Computed values

Q: What does PBEsol give for a Te-on-S substitution in monazite-type calcium sulphate (P2$_1$/c) (1 out of 4)?
A: The calculated maximum gap around the Fermi energy is 2.950 eV and the calculated HOMO-LUMO energy gap ΔE$_{HL}$ is 2.950 eV.

Q: What does WC give for a F-on-O substitution (site 2 of 2) in Cu$_2$LaO$_4$Y (P$\bar{3}$m1) (1 out of 16)?
A: The calculated maximum gap around the Fermi energy is 2.161 eV and the calculated HOMO-LUMO energy gap ΔE$_{HL}$ is 0.000 eV.

Q: What does LDA give for an In-on-Cd substitution in CdMg$_3$O$_4$ (Cmmm) (1 out of 4)?
A: The calculated maximum gap around the Fermi energy is 1.919 eV and the calculated HOMO-LUMO energy gap ΔE$_{HL}$ is 0.000 eV.

Task: estimate the r2SCAN result for Se substituting for O (4-fold site) in hexagonal InGaO3 (P63/mmc) (1 in 18).
Answer: calculated maximum gap around the Fermi energy 1.460 eV and calculated HOMO-LUMO energy gap ΔE$_{HL}$ 1.460 eV
In the lab, undoped InGaO3 (β-Ga2O3 type, C2/m) shows a band gap of 3.3 eV (approximate).

Task: estimate the evGW0@r2SCAN result for an As-on-N substitution in Ba$_4$BrFN$_2$ (R$\bar{3}$m) (1 out of 8).
Answer: calculated maximum gap around the Fermi energy 1.794 eV and calculated HOMO-LUMO energy gap ΔE$_{HL}$ 1.794 eV

Q: What does DD-r2SCANH give for O$_5$TaV (Pnma)?
A: The calculated maximum gap around the Fermi energy is 4.137 eV and the calculated HOMO-LUMO energy gap ΔE$_{HL}$ is 4.137 eV.

Task: estimate the PBEsol result for a neutral P interstitial in InAl2N2P (Cm) (36-atom cell).
Answer: calculated maximum gap around the Fermi energy 0.422 eV and calculated HOMO-LUMO energy gap ΔE$_{HL}$ 0.000 eV

Task: estimate the GW (G0W0@HSE06) result for a Sb-on-Ti substitution in MgO$_5$TiZr (Cmc2$_1$) (1 out of 6).
Answer: calculated maximum gap around the Fermi energy 3.161 eV and calculated HOMO-LUMO energy gap ΔE$_{HL}$ 2.007 eV

Task: estimate the r2SCAN result for a P-on-O substitution (site 2 of 3) in melilite-type Ge$_2$MnO$_7$Sr$_2$ (1 out of 28).
Answer: calculated maximum gap around the Fermi energy 1.127 eV and calculated HOMO-LUMO energy gap ΔE$_{HL}$ 0.601 eV
As measured, undoped Ge2MnO7Sr2 (P-421m) has a band gap of 3.5 eV (powder, diffuse reflectance).

Task: estimate the r2SCAN0 result for neutral antisite Sb on the P sublattice in Al$_5$As$_2$PSb$_2$ (R3m) (calculated in a cell of 70 atoms).
Answer: calculated maximum gap around the Fermi energy 2.289 eV and calculated HOMO-LUMO energy gap ΔE$_{HL}$ 2.289 eV

Task: estimate the HSE06 result for a neutral O interstitial in AgBiW$_2$O$_8$ (silver bismuth tungstate) (C2/m) (calculated in a cell of 24 atoms).
Answer: calculated maximum gap around the Fermi energy 3.750 eV and calculated HOMO-LUMO energy gap ΔE$_{HL}$ 3.750 eV

Task: estimate the HSE06 result for neutral antisite In on the Al sublattice (site 2 of 2) in AlGaInP$_3$ (Pm) (calculated in a cell of 24 atoms).
Answer: calculated maximum gap around the Fermi energy 2.150 eV and calculated HOMO-LUMO energy gap ΔE$_{HL}$ 2.150 eV